DFT results

[PET-OMat-S (machine-learned potential)] TiWCo3Ni3 [Pmm2, #25] (remark: without LO-TO splitting): highest-frequency Γ mode without LO–TO splitting = 269 cm-1
[PET-MAD-S 1.6 (machine-learned potential)] ZnPbS2 [Pmmn] (remark: without LO-TO splitting): highest-frequency Γ mode without LO–TO splitting = 288 cm-1
[DFT-PBEsol] SnSi4C5 [I-4m2, #119], at 5 GPa (remark: without LO-TO splitting): highest-frequency Γ mode without LO–TO splitting = 899 cm-1
[DFT-PBEsol] Li4NCl [R-3m, #166] (remark: without LO-TO splitting): highest-frequency Γ mode without LO–TO splitting = 619 cm-1
[DFT-PBEsol] LiRh [P-6m2], -3% biaxial strain in the (0001) plane, other dimensions held (remark: without LO-TO splitting): highest-frequency Γ mode without LO–TO splitting = 459 cm-1
[rev-vdW-DF2] CdCl2 [R-3m, #166] (remark: without LO-TO splitting): highest-frequency Γ mode without LO–TO splitting = 224 cm-1
[DFT-PBEsol] HgZn3S2Se2 [Pmm2, #25] (remark: without LO-TO splitting): highest-frequency Γ mode without LO–TO splitting = 302 cm-1
[DFT-PBE] cubic SrTiO3 [Pm-3m, #221], +1.5% biaxial strain in the (001) plane (remark: without LO-TO splitting): highest-frequency Γ mode without LO–TO splitting = 508 cm-1 [lab value: unstrained SrTiO3 (cubic perovskite, Pm-3m): highest zone-centre phonon 546 cm⁻¹ (earlier experimental reports)]
[SevenNet-l3i5 (machine-learned potential)] Ge7Sn [P3m1, #156] (remark: without LO-TO splitting): highest-frequency Γ mode without LO–TO splitting = 226 cm-1 [lab value: Ge0.875Sn0.125 (alloy, diamond cubic, biaxially strained, Fd-3m): highest zone-centre phonon 295 cm⁻¹ (film, 125 K, Raman spectroscopy)]
[DFT (LDA)] Pb3ZnS2Se2 [Cm, #8] (remark: without LO-TO splitting): highest-frequency Γ mode without LO–TO splitting = 317 cm-1
[DFT-PBE] In4GaP2Sb3 [R3m] (remark: without LO-TO splitting): highest-frequency Γ mode without LO–TO splitting = 316 cm-1
[PET-OMAD-S (machine-learned potential)] B2 ScAl [Pm-3m], -1.2% biaxial strain in the (001) plane (remark: without LO-TO splitting): highest-frequency Γ mode without LO–TO splitting = 295 cm-1
[MACE-MPA-0+D3(BJ) (machine-learned potential)] Zn2SbI [P3m1] (remark: without LO-TO splitting): highest-frequency Γ mode without LO–TO splitting = 212 cm-1
[PET-OMAD-S (machine-learned potential)] Al4As3Sb [Cm, #8] (remark: without LO-TO splitting): highest-frequency Γ mode without LO–TO splitting = 356 cm-1
[DFT-PBEsol] rammelsbergite (NiAs2) [Pnnm, #58] (remark: without LO-TO splitting): highest-frequency Γ mode without LO–TO splitting = 296 cm-1
[DFT-r2SCAN] NbWTe4, 2D sheet, +3% biaxial strain in its plane (remark: without LO-TO splitting): highest-frequency Γ mode without LO–TO splitting = 243 cm-1
[EAM (force field)] hexagonal close-packed Mg, +2.25% uniaxial strain along [11-20], other dimensions held (remark: without LO-TO splitting): highest-frequency Γ mode without LO–TO splitting = 314 cm-1 [lab value: unstrained Mg (hcp, P63/mmc): highest zone-centre phonon 7.23 THz (290 K, Γ3+ mode, from force-constant fit to measured phonon data)]
[DFT-PBE] cubic Ba2BiTaO6 [Fm-3m, #225], +1.5% uniaxial strain along [001] (remark: without LO-TO splitting): highest-frequency Γ mode without LO–TO splitting = 770 cm-1
[PET-OMAD-S (machine-learned potential)] Al4PAsSb2 [Cm, #8] (remark: without LO-TO splitting): highest-frequency Γ mode without LO–TO splitting = 398 cm-1
[PET-OMat-S (machine-learned potential)] RhAuSn2 [P-3m1, #164] (remark: without LO-TO splitting): highest-frequency Γ mode without LO–TO splitting = 191 cm-1
[DFT-r2SCAN] BaIn2 [P4/nmm, #129], -4.5% uniaxial strain along [110], other dimensions held (remark: without LO-TO splitting): highest-frequency Γ mode without LO–TO splitting = 139 cm-1
[PET-OMat-S (machine-learned potential)] Pd2NiSi6 [P-3m1, #164] (remark: doubtful: it relaxed to a cell whose proportions differ from the given one's by over 8%; without LO-TO splitting): highest-frequency Γ mode without LO–TO splitting = 326 cm-1
[DFT-PBE] TiO2 [P42/nmc], on the lattice of HfO2 (remark: without LO-TO splitting): highest-frequency Γ mode without LO–TO splitting = 558 cm-1 [lab value: unstrained TiO2 (rutile, P42/mnm): highest zone-centre phonon 826 cm⁻¹ (single crystal, B2g mode)]
[DFT-PBE] WMoO6 [Fm-3m, #225] (remark: without LO-TO splitting): highest-frequency Γ mode without LO–TO splitting = 1010 cm-1